Calculated properties

BaTeI [Immm] was studied in DFT-r2SCAN (remark: without LO-TO splitting), where its highest optical phonon frequency at Γ equals 187 cm⁻¹.

Within DFT-PBEsol, Mg3Pt2CuGa3 [P-62m] (remark: without LO-TO splitting) is found to have a highest optical phonon frequency at Γ of 273 cm⁻¹.

Within PET-MAD-S 1.6 (machine-learned potential), PbBa2S3 [P-3m1] (remark: without LO-TO splitting) is found to have a highest optical phonon frequency at Γ of 240 cm⁻¹.

Within DFT-HSE06, GaCu2Rh [P4/mmm] ([110] axis strained uniaxially by +3%) (remark: without LO-TO splitting) is found to have a highest optical phonon frequency at Γ of 236 cm⁻¹.

Within DFT-PBEsol, PbCaS2 [C2/m] (remark: without LO-TO splitting) is found to have a highest optical phonon frequency at Γ of 251 cm⁻¹.

AlGa6Sb7 [I-4m2] was studied in PET-OMat-S (machine-learned potential) (remark: without LO-TO splitting), where its highest optical phonon frequency at Γ equals 324 cm⁻¹.

InBPAs [Pmm2] was studied in PET-OMat-S (machine-learned potential) (remark: without LO-TO splitting), where its highest optical phonon frequency at Γ equals 580 cm⁻¹.

GeZr3C3Sn [Pmm2] was studied in rVV10 (remark: without LO-TO splitting), where its highest optical phonon frequency at Γ equals 634 cm⁻¹.

Within DFT-r2SCAN, BaTeF6 [C2/m] (in the SrTeF6 lattice) (remark: without LO-TO splitting) is found to have a highest optical phonon frequency at Γ of 548 cm⁻¹.

Within DFT-HSE06, ZnV2Zr3 [P4/mmm] (remark: not the ground state; doubtful: it relaxed to a cell whose proportions differ from the given one's by over 8%; without LO-TO splitting) is found to have a highest optical phonon frequency at Γ of 255 cm⁻¹.

VB2 [R-3m] ([0001] axis strained uniaxially by -0.8%) was studied in DFT-HSE06 (remark: without LO-TO splitting), where its highest optical phonon frequency at Γ equals 998 cm⁻¹.

Within DFT-PBEsol, Pb2SiO4 [I4/mmm] (remark: without LO-TO splitting) is found to have a highest optical phonon frequency at Γ of 653 cm⁻¹.

CdO [Fm-3m] (-2.25% biaxial strain in the (110) plane, other dimensions held) was studied in DFT-HSE06 (remark: without LO-TO splitting), where its highest optical phonon frequency at Γ equals 310 cm⁻¹. Experiment gives unstrained CdO (rocksalt, Fm-3m) a highest zone-centre phonon of 262 cm⁻¹ (infrared measurements).

SnCdPb2S4 [R-3m] was studied in DFT (LDA) (remark: without LO-TO splitting), where its highest optical phonon frequency at Γ equals 245 cm⁻¹.

Within DFT-r2SCAN, Al4Ir5Ge [P4/mmm] ([110] axis strained uniaxially by +2%) (remark: doubtful: the k-mesh, or the interpolation on it, may be too coarse; without LO-TO splitting) is found to have a highest optical phonon frequency at Γ of 438 cm⁻¹.

Within DFT-PBEsol, trigonal BaSi2 [P-3m1] ([0001] axis strained uniaxially by +2.4%) (remark: without LO-TO splitting) is found to have a highest optical phonon frequency at Γ of 415 cm⁻¹. In experiments on BaSi2 (orthorhombic, Pnma), the highest zone-centre phonon is 486 cm⁻¹ (film, Raman microscopy).

Mg7Zn [Fm-3m] was studied in DFT-PBEsol (remark: without LO-TO splitting), where its highest optical phonon frequency at Γ equals 276 cm⁻¹.

Within r²SCAN+D4, BaP2O6 [P-31m] (in the RaP2O6 lattice) (remark: without LO-TO splitting) is found to have a highest optical phonon frequency at Γ of 910 cm⁻¹.

Within DFT-PBEsol, Pb9Te2Se [C2/m] (remark: doubtful: it relaxed to a cell whose proportions differ from the given one's by over 8%; without LO-TO splitting) is found to have a highest optical phonon frequency at Γ of 130 cm⁻¹.

Within optB86b-vdW, InLuLiCa [F-43m] (remark: without LO-TO splitting) is found to have a highest optical phonon frequency at Γ of 274 cm⁻¹.

GaHfCo2 [P4/mmm] (under biaxial strain of -3% in the (001) plane) was studied in DFT-HSE06 (remark: without LO-TO splitting), where its highest optical phonon frequency at Γ equals 271 cm⁻¹.

Within DFT-r2SCAN, ordered InP0.8As0.2 [I-4] (remark: without LO-TO splitting) is found to have a highest optical phonon frequency at Γ of 338 cm⁻¹.

Ac2SrS2H4 [I4/mmm] was studied in DFT-PBEsol (remark: without LO-TO splitting), where its highest optical phonon frequency at Γ equals 1005 cm⁻¹.

Within optPBE-vdW, Al3InPSb3 [R3m] ([11-20] axis strained uniaxially by -3%) (remark: without LO-TO splitting) is found to have a highest optical phonon frequency at Γ of 405 cm⁻¹.

Within DFT-PBEsol, wurtzite CdSe (under biaxial strain of -1% in the (10-10) plane) (remark: without LO-TO splitting) is found to have a highest optical phonon frequency at Γ of 187 cm⁻¹.

Within DFT-PBEsol, ZnCd2Se3 [Imm2] (remark: without LO-TO splitting) is found to have a highest optical phonon frequency at Γ of 214 cm⁻¹.

CrB-type YSi ([100] axis strained uniaxially by -0.8%) was studied in DFT-r2SCAN (remark: without LO-TO splitting), where its highest optical phonon frequency at Γ equals 336 cm⁻¹.

Within MACE-MPA-0 (machine-learned potential), RhVSb [F-43m] (P = 5 GPa) (remark: without LO-TO splitting) is found to have a highest optical phonon frequency at Γ of 198 cm⁻¹.

Zn3CdS3Te [P3m1] (P = 0.5 GPa) was studied in Stillinger-Weber (force field) (remark: without LO-TO splitting), where its highest optical phonon frequency at Γ equals 445 cm⁻¹.

Within rVV10, IO2F [Cc] (+3% biaxial strain in the (010) plane, other dimensions held) (remark: without LO-TO splitting) is found to have a highest optical phonon frequency at Γ of 820 cm⁻¹.

SiC [P3m1] was studied in GFN1-xTB (tight binding) (remark: without LO-TO splitting), where its highest optical phonon frequency at Γ equals 765 cm⁻¹. As measured, SiC (3C (zinc blende), F-43m) has a highest zone-centre phonon of 797.5 cm⁻¹ (292 K, FTIR reflectance).

Within DFT-PBEsol, In4N3P [P-43m] (remark: without LO-TO splitting) is found to have a highest optical phonon frequency at Γ of 488 cm⁻¹.